Simulation summary

A neutral missing hafnium atom (VHf) (next to 4 C and 2 N) in Hf₈C₅N₃ (space group R-3m, no. 166) (32-atom cell, chemical potentials of the pure elements) was studied in DFT-HSE06 (remark: doubtful: it includes the strain energy of another functional's geometry), where its formation energy equals 6.98 eV.

Within DFT-HSE06, a neutral missing palladium atom (VPd) in Rh₂PdSb (space group I4/mmm, no. 139) (32-atom cell, chemical potentials of the pure elements) (remark: doubtful: it includes the strain energy of another functional's geometry) is found to have a formation energy of 0.45 eV.

Within DFT-PBEsol, Co₃PtNi₂(11-20) (space group P3m1, no. 156) (slab thickness = 3.8 Å) is found to have a density of states within about 0.2 eV of the Fermi level of 1.400 states/eV per atom, a spin polarisation near the Fermi level of -68.08 % and a largest spin moment on one atom of 2.013 μB.

Within HSE12s, AgSbSe₃(100) (space group C2/m, no. 12) (slab thickness = 6.8 Å) (remark: doubtful: it includes the strain energy of another functional's geometry) is found to have a surface energy of 0.17 J/m².

Within r2SCAN+SOC, the (10-11) surface of Pt3Zn2 (space group R-3m) (9.7 Å film) is found to have a density of states within about 0.2 eV of the Fermi level of 0.531 states/eV per atom.

Zn substituting for Au (14-fold site) in Ca3ScAu4 (space group P4/mmm) (1 in 16) was studied in DFT-r2SCAN, where its substitution energy equals 1.24 eV.

Re substituting for Bi (site 1 of 2) in rhombohedral BaBiO3 (space group R-3) (1 in 6) was studied in DFT-r2SCAN, where its substitution energy equals -3.94 eV.

Within DFT-HSE06, EuCoO₃ perovskite is found to have a net magnetic moment of 1.20 μB per atom.

Iridium incorporated on the cobalt sublattice (IrCo) in Co₂NiAgAl₄ (space group C2/m, no. 12) (1 of 8 replaced) was studied in DFT-PBEsol, where its density of states within about 0.4 eV of the Fermi level equals 0.459 states/eV per atom.

CsK5H4F2 (space group C2/m) was studied in DFT-PBEsol, where its mean electronic relative permittivity equals 2.657 and its long-wavelength refractive index (mean over directions) equals 1.630.

Sc₁₀TaGe₅ (space group C2/m, no. 12) (near configuration) was studied in DFT-PBEsol, where its density of states within about 0.4 eV of the Fermi level equals 0.836 states/eV per atom and its interaction energy of the pair (negative for attraction) equals -0.238 eV.

Within DFT-r2SCAN, tantalum incorporated on the niobium sublattice (TaNb) (site 4 of 4) in Nb₁₅Rh (space group Pm-3m, no. 221) (1 of 30 replaced) is found to have a density of states within about 0.4 eV of the Fermi level of 1.114 states/eV per atom.

Within SevenNet-0 (machine-learned potential), Fe substituting for Cu in RuCo2Cu (space group P4/mmm) (1 in 8) is found to have a substitution energy of -0.46 eV.

A neutral missing selenium atom (VSe) (site 3 of 5) in ordered Hf₀.₂Zr₀.₈Se₂ (space group C2/m, no. 12) (30-atom cell, chemical potentials of the pure elements) was studied in PET-OMat-S (machine-learned potential) (remark: doubtful: it includes the strain energy of another functional's geometry), where its formation energy equals 2.67 eV.

Hf₂VSe₆ (space group R-3, no. 148) was studied in r2SCAN+D3(BJ)+SOC, where its density of states within about 0.4 eV of the Fermi level equals 0.449 states/eV per atom, its largest spin moment on one atom equals 1.556 μB and its largest orbital moment on one atom, in size equals 0.015 μB.

Within GAM, cobalt incorporated on the nickel sublattice (CoNi) in MgNi₂In₄ (space group R-3m, no. 166) (1 of 8 replaced) is found to have a density of states within about 0.4 eV of the Fermi level of 0.596 states/eV per atom.

The (010) face of zinc titanium nitride (ZnTiN₂) (space group Pna2₁, no. 33) (slab thickness = 16.2 Å) was studied in r2SCAN+rVV10, where its electron affinity equals 2.54 eV.

The (001) surface of HfS2 (space group Fd-3m) (5.1 Å film) was studied in DFT-HSE06, where its ionization potential equals 6.56 eV.

Within DFT-HSE06, boron incorporated on the carbon sublattice (BC) (site 1 of 2) in TaNb₂CN₂ (space group P3m1, no. 156) (1 of 8 replaced) is found to have a substitution energy of 0.77 eV.

Within PBEsol+D3, chalcopyrite zinc germanium arsenide is found to have a volume of 21.9 Å³ per atom. In experiments on ZnGeAs2 (I-42d), the volume is 22.40 Å³/atom (diffraction).

Within rVV10, a sheet of SrThBr6 (space group Pmma) (1 layer) is found to have a formation energy of -2.14 eV per atom.

A neutral missing selenium atom (VSe) (site 2 of 7) in HfSn₃SSe₇ (space group P3m1, no. 156) (periodic cell with 36 atoms) was studied in rev-vdW-DF2 (remark: doubtful), where its net spin moment of the cell equals 0.160 μB and its largest spin moment on one atom equals 0.025 μB.

Within PET-OMAD-S (machine-learned potential), a neutral missing titanium atom (VTi) in Ti₂Mo₂C₃ (space group R-3m, no. 166) (28-atom cell, chemical potentials of the pure elements) is found to have a formation energy of 7.68 eV.

Within DFT-PBEsol, Cu₂GeSe₂Te(100) (space group Imm2, no. 44) (slab thickness = 8.1 Å) is found to have a density of states within about 0.2 eV of the Fermi level of 0.186 states/eV per atom.

half-Heusler ZrIrAs(110) (slab thickness = 12.9 Å) was studied in DFT-r2SCAN, where its surface energy equals 1.81 J/m².

Within DFT-PBEsol, HfAu₅Ag₂ (space group Fmmm, no. 69) is found to have a volume of 17.2 Å³ per atom.

Within PBEsol+DMFT, O substituting for N (site 6 of 6) in Ti6HfCN6 (space group R3m) (16.7% O) is found to have a largest lasting moment of a d shell in the paramagnet of 0.227 μB and a largest instantaneous moment of a d shell of 1.483 μB.

Within HISS, a neutral missing sulfur atom (VS) (next to 1 Hg and 3 Zn) in ordered Mg₀.₅Hg₀.₂₅Zn₀.₂₅S (space group P3m1, no. 156) (periodic cell with 32 atoms) is found to have a computed widest gap near the Fermi level of 2.394 eV and a computed gap between filled and empty levels of 2.394 eV.

A neutral Zr vacancy (13-fold site) in Sc3ZrO (space group Cm) (30-atom cell) was studied in DFT-HSE06, where its density of states within about 0.4 eV of the Fermi level equals 0.727 states/eV per atom.

Within DFT-r2SCAN, a free-standing 2D crystal of Zr₁₂PS₁₉Te₄ is found to have a work function of 6.35 eV.

Within r2SCAN+rVV10, V substituting for Mn in MnTe2 (space group P-3m1) (1 in 9) is found to have a density of states within about 0.4 eV of the Fermi level of 0.423 states/eV per atom, a spin polarisation near the Fermi level of 59.95 %, a net spin moment of the cell of 26.63 μB and a largest spin moment on one atom of 3.695 μB.

Sc₃RhCu₂Al₃ (space group P-62m, no. 189) was studied in DFT-PBEsol, where its density of states within about 0.4 eV of the Fermi level equals 0.724 states/eV per atom.